Relaxed structures from a DFT study of As on O's site in BeO (P63mc); neutral

They can include metastable forms, forms that only their symmetry keeps from distorting, and reference structures, such as a clean host or a free molecule. Many lattices were held, and may come from another functional.

A supercell with the defect (1 As, 36 Be and 35 O atoms, net moment 1 μB), relaxed in r2SCAN:
72
Lattice="8.0785 0 0 4.0393 6.9962 0 0 0 8.7474" pbc="T T T"
Be 4.035 3.884 0.016
As 8.104 1.569 1.578
O 2.733 1.531 1.656
O 5.338 1.538 1.659
O 4.024 3.878 1.66
O 9.424 3.933 1.656
O 6.685 3.973 1.658
O 5.437 6.136 1.658
O 8.082 6.221 1.661
O 10.733 6.187 1.659
Be 4.027 0.774 2.189
Be 2.678 3.101 2.19
Be 5.383 3.119 2.188
Be 4.046 5.435 2.188
Be 6.735 5.444 2.195
Be 9.416 5.433 2.189
Be 1.56 0.58 2.333
Be 8.013 3.394 2.334
Be 6.448 0.615 2.359
O 4.044 0.776 3.842
O 2.69 3.108 3.839
O 5.383 3.112 3.841
O 4.04 5.438 3.841
O 9.426 5.447 3.842
O 1.417 0.731 3.939
O 6.674 0.744 3.923
O 8.073 3.193 3.939
O 6.739 5.446 3.851
Be 8.091 1.562 4.313
Be 2.722 1.563 4.401
Be 5.356 1.574 4.407
Be 4.036 3.885 4.376
Be 6.705 3.91 4.412
Be 9.447 3.908 4.401
Be 5.393 6.184 4.411
Be 8.08 6.22 4.389
Be 10.773 6.184 4.406
O 2.722 1.572 6.019
O 5.364 1.572 6.021
O 8.08 1.556 5.998
O 4.039 3.887 6.034
O 6.702 3.902 6.025
O 9.454 3.904 6.019
O 5.384 6.185 6.025
O 8.081 6.22 6.031
O 10.775 6.192 6.021
Be 1.384 0.757 6.475
Be 6.702 0.76 6.478
Be 8.079 3.153 6.475
Be 4.041 0.779 6.572
Be 2.699 3.113 6.572
Be 5.378 3.116 6.576
Be 4.041 5.432 6.576
Be 6.732 5.442 6.575
Be 9.427 5.442 6.572
O 1.41 0.742 8.071
O 6.676 0.745 8.083
O 8.08 3.182 8.072
O 4.043 0.776 8.212
O 2.688 3.107 8.224
O 5.387 3.108 8.227
O 4.038 5.444 8.227
O 6.738 5.445 8.21
O 9.425 5.445 8.212
Be 8.081 1.556 8.335
Be 2.686 1.539 8.726
Be 5.393 1.545 8.727
Be 6.744 3.891 8.736
Be 9.408 3.889 8.726
Be 5.395 6.227 8.736
Be 8.079 6.219 8.743
Be 10.767 6.231 8.726

A supercell with the defect (1 As, 96 Be and 95 O atoms, net moment 1 μB), relaxed in r2SCAN:
192
Lattice="10.7714 0 0 5.3857 9.3283 0 0 0 13.1211" pbc="T T T"
Be 4.03 3.881 0
Be 6.732 3.884 0
Be 5.383 6.219 0
O 5.381 1.555 1.647
As 10.799 1.573 1.588
O 8.073 6.215 1.647
O 13.463 6.215 1.647
O 2.751 1.525 1.656
O 8.014 1.535 1.659
O 4.029 3.88 1.654
O 6.721 3.883 1.653
O 9.363 4.008 1.657
O 12.126 3.958 1.656
O 5.377 6.209 1.653
O 10.771 6.237 1.654
O 6.805 8.436 1.658
O 9.439 8.542 1.654
O 12.11 8.547 1.654
O 14.76 8.497 1.659
Be 4.076 0.77 2.19
Be 6.68 0.774 2.189
Be 2.676 3.102 2.194
Be 5.378 3.111 2.184
Be 8.079 3.123 2.192
Be 4.037 5.433 2.184
Be 6.727 5.438 2.183
Be 9.397 5.5 2.193
Be 12.13 5.479 2.19
Be 8.115 7.719 2.193
Be 13.434 7.727 2.189
Be 5.396 7.764 2.192
Be 10.774 7.776 2.19
Be 1.578 0.56 2.331
Be 10.707 3.42 2.328
Be 9.127 0.598 2.355
O 4.055 0.774 3.847
O 6.721 0.777 3.846
O 2.685 3.105 3.85
O 5.383 3.108 3.839
O 4.037 5.439 3.839
O 6.731 5.441 3.839
O 12.122 5.458 3.848
O 10.775 7.776 3.845
O 13.458 7.764 3.847
O 1.421 0.724 3.942
O 9.361 0.739 3.924
O 8.078 3.111 3.851
O 10.764 3.202 3.942
O 9.419 5.462 3.854
O 5.387 7.772 3.851
O 8.093 7.759 3.854
Be 10.783 1.562 4.327
Be 2.721 1.554 4.415
Be 5.384 1.556 4.382
Be 8.048 1.567 4.419
Be 4.037 3.885 4.373
Be 6.725 3.889 4.374
Be 9.403 3.916 4.425
Be 12.131 3.912 4.415
Be 5.384 6.211 4.374
Be 8.076 6.217 4.387
Be 10.771 6.226 4.384
Be 13.465 6.216 4.383
Be 6.746 8.516 4.425
Be 9.431 8.547 4.384
Be 12.114 8.549 4.383
Be 14.807 8.517 4.42
O 2.708 1.561 6.049
O 5.386 1.557 6.029
O 8.066 1.562 6.047
O 10.772 1.555 6.015
O 4.042 3.888 6.024
O 6.725 3.889 6.025
O 12.131 3.897 6.05
O 5.384 6.212 6.025
O 8.075 6.217 6.034
O 10.771 6.221 6.031
O 13.466 6.219 6.03
O 9.427 8.55 6.031
O 14.811 8.536 6.048
O 12.118 8.551 6.029
O 9.408 3.898 6.054
O 6.733 8.531 6.055
Be 1.347 0.777 6.552
Be 4.047 0.776 6.568
Be 6.726 0.776 6.568
Be 9.428 0.779 6.553
Be 2.703 3.116 6.569
Be 5.385 3.112 6.562
Be 8.066 3.117 6.572
Be 10.771 3.11 6.551
Be 4.041 5.44 6.562
Be 6.729 5.44 6.564
Be 12.12 5.449 6.569
Be 9.423 5.45 6.571
Be 5.386 7.759 6.572
Be 8.085 7.768 6.571
Be 10.772 7.774 6.565
Be 13.46 7.769 6.569
O 1.349 0.776 8.202
O 4.047 0.774 8.209
O 6.726 0.774 8.209
O 9.423 0.777 8.202
O 2.702 3.115 8.206
O 5.385 3.11 8.213
O 8.069 3.115 8.207
O 10.771 3.112 8.202
O 4.04 5.441 8.213
O 6.731 5.441 8.214
O 9.425 5.451 8.21
O 12.119 5.451 8.209
O 5.385 7.763 8.208
O 8.086 7.77 8.211
O 10.773 7.775 8.212
O 13.459 7.771 8.209
Be 2.703 1.559 8.724
Be 5.385 1.555 8.747
Be 8.069 1.559 8.726
Be 10.772 1.555 8.722
Be 4.041 3.888 8.749
Be 9.416 3.894 8.724
Be 12.127 3.894 8.724
Be 8.077 6.218 8.748
Be 10.772 6.222 8.745
Be 13.465 6.218 8.747
Be 6.733 8.539 8.725
Be 9.428 8.55 8.746
Be 14.809 8.54 8.726
Be 12.116 8.55 8.746
Be 6.728 3.888 8.75
Be 5.385 6.214 8.75
O 2.713 1.563 10.359
O 5.386 1.556 10.395
O 8.06 1.563 10.362
O 10.771 1.555 10.37
O 4.041 3.888 10.4
O 6.728 3.888 10.401
O 9.407 3.9 10.359
O 12.135 3.901 10.358
O 5.385 6.215 10.401
O 8.075 6.217 10.394
O 10.772 6.221 10.392
O 13.466 6.218 10.394
O 6.734 8.529 10.359
O 14.808 8.531 10.362
O 9.427 8.55 10.393
O 12.118 8.551 10.394
Be 1.388 0.753 10.844
Be 9.388 0.756 10.846
Be 10.771 3.158 10.844
Be 4.044 0.778 10.923
Be 6.728 0.779 10.924
Be 2.693 3.11 10.919
Be 5.385 3.111 10.934
Be 8.078 3.112 10.92
Be 4.04 5.44 10.934
Be 6.731 5.441 10.935
Be 9.422 5.447 10.923
Be 12.12 5.446 10.923
Be 5.387 7.772 10.92
Be 8.081 7.769 10.923
Be 10.772 7.774 10.929
Be 13.463 7.77 10.923
O 1.412 0.738 12.442
O 10.77 3.188 12.441
O 9.365 0.743 12.453
O 4.049 0.774 12.575
O 6.725 0.777 12.576
O 2.683 3.104 12.582
O 5.383 3.109 12.586
O 8.084 3.106 12.584
O 4.038 5.439 12.586
O 6.731 5.441 12.587
O 9.423 5.454 12.571
O 12.12 5.453 12.574
O 5.385 7.779 12.584
O 8.088 7.766 12.571
O 10.774 7.776 12.579
O 13.46 7.768 12.576
Be 10.771 1.555 12.712
Be 2.69 1.537 13.096
Be 8.081 1.545 13.095
Be 5.383 1.554 13.11
Be 9.433 3.898 13.104
Be 12.101 3.895 13.097
Be 8.079 6.219 13.111
Be 10.77 6.224 13.111
Be 13.462 6.218 13.11
Be 9.428 8.548 13.111
Be 12.116 8.55 13.11
Be 6.745 8.551 13.104
Be 14.803 8.557 13.095

A supercell with the defect (1 As, 36 Be and 35 O atoms, net moment 1 μB), relaxed in HSE06 with r2SCAN's correction to the forces for the k-mesh:
72
Lattice="8.0527 0 0 4.0263 6.9738 0 0 0 8.7199" pbc="T T T"
Be 4.027 3.875 0.008
O 2.785 1.549 1.643
O 5.278 1.536 1.644
As 8.037 1.512 1.562
O 4.037 3.888 1.647
O 6.714 3.903 1.647
O 9.418 3.927 1.647
O 10.686 6.149 1.641
O 5.398 6.197 1.645
O 8.046 6.19 1.648
Be 4.027 0.77 2.179
Be 2.694 3.103 2.172
Be 5.362 3.088 2.174
Be 4.016 5.439 2.175
Be 6.704 5.434 2.175
Be 9.388 5.432 2.178
Be 1.636 0.712 2.33
Be 6.437 0.658 2.308
Be 8.083 3.41 2.347
O 4.017 0.765 3.829
O 2.685 3.102 3.821
O 5.361 3.098 3.82
O 4.02 5.427 3.819
O 6.706 5.42 3.819
O 9.381 5.419 3.825
O 1.408 0.744 3.916
O 6.629 0.733 3.919
O 8.049 3.165 3.91
Be 8.043 1.534 4.292
Be 2.717 1.563 4.392
Be 5.332 1.555 4.386
Be 4.027 3.874 4.355
Be 6.679 3.886 4.383
Be 9.424 3.887 4.389
Be 5.37 6.166 4.377
Be 8.048 6.193 4.368
Be 10.726 6.163 4.38
O 8.049 1.542 5.972
O 2.709 1.564 5.999
O 5.336 1.563 5.995
O 4.025 3.871 6.007
O 6.683 3.881 5.995
O 9.418 3.879 5.998
O 5.366 6.162 5.991
O 8.048 6.191 6.005
O 10.734 6.158 5.992
Be 6.666 0.749 6.443
Be 1.372 0.752 6.446
Be 4.02 0.772 6.547
Be 2.689 3.102 6.549
Be 5.355 3.1 6.547
Be 8.047 3.13 6.451
Be 4.02 5.415 6.544
Be 6.703 5.42 6.544
Be 9.389 5.419 6.545
O 1.398 0.738 8.041
O 6.638 0.733 8.033
O 8.047 3.157 8.053
O 4.019 0.765 8.176
O 2.679 3.099 8.194
O 5.366 3.096 8.193
O 4.021 5.428 8.19
O 6.705 5.419 8.182
O 9.383 5.419 8.178
Be 8.047 1.535 8.293
Be 2.679 1.536 8.7
Be 5.369 1.53 8.7
Be 6.722 3.865 8.691
Be 9.381 3.866 8.696
Be 5.373 6.212 8.69
Be 8.049 6.193 8.708
Be 10.722 6.206 8.694

A supercell with the defect (1 As, 36 Be and 35 O atoms, net moment 1 μB), relaxed in PBEsol with r2SCAN's correction to the forces for the k-mesh:
72
Lattice="8.0834 0 0 4.0417 7.0004 0 0 0 8.7516" pbc="T T T"
Be 4.043 3.888 0.008
O 5.318 1.537 1.65
As 8.062 1.533 1.566
O 2.779 1.551 1.649
O 9.468 3.954 1.65
O 10.725 6.152 1.646
O 4.058 3.894 1.654
O 6.74 3.918 1.65
O 5.418 6.216 1.651
O 8.076 6.216 1.654
Be 4.045 0.772 2.188
Be 2.702 3.118 2.179
Be 5.391 3.099 2.182
Be 6.734 5.449 2.186
Be 4.03 5.454 2.182
Be 9.418 5.451 2.19
Be 6.481 0.621 2.318
Be 8.133 3.409 2.341
Be 1.641 0.684 2.352
O 4.03 0.77 3.84
O 2.694 3.114 3.835
O 5.383 3.109 3.833
O 4.035 5.446 3.833
O 6.73 5.445 3.833
O 9.416 5.443 3.841
O 1.409 0.746 3.932
O 6.655 0.733 3.934
O 8.081 3.182 3.927
Be 8.071 1.546 4.297
Be 2.727 1.572 4.408
Be 5.353 1.562 4.398
Be 4.043 3.888 4.372
Be 6.706 3.902 4.396
Be 9.46 3.904 4.404
Be 5.387 6.187 4.397
Be 8.078 6.218 4.386
Be 10.767 6.184 4.399
O 2.717 1.571 6.022
O 5.354 1.57 6.016
O 8.078 1.55 5.991
O 4.04 3.886 6.029
O 6.705 3.899 6.015
O 9.456 3.897 6.019
O 5.384 6.188 6.017
O 8.077 6.217 6.028
O 10.775 6.181 6.016
Be 1.372 0.759 6.469
Be 6.69 0.754 6.463
Be 8.076 3.147 6.468
Be 4.034 0.777 6.572
Be 2.698 3.116 6.575
Be 5.375 3.113 6.57
Be 4.034 5.436 6.571
Be 6.727 5.443 6.57
Be 9.423 5.442 6.571
O 1.398 0.745 8.077
O 6.661 0.738 8.061
O 8.076 3.179 8.074
O 4.032 0.772 8.209
O 2.689 3.112 8.224
O 5.386 3.108 8.222
O 4.036 5.449 8.222
O 6.728 5.444 8.213
O 9.418 5.443 8.208
Be 8.071 1.551 8.32
Be 2.685 1.544 8.731
Be 5.392 1.536 8.73
Be 6.749 3.881 8.723
Be 9.416 3.883 8.731
Be 5.39 6.237 8.724
Be 8.079 6.218 8.739
Be 10.764 6.231 8.729
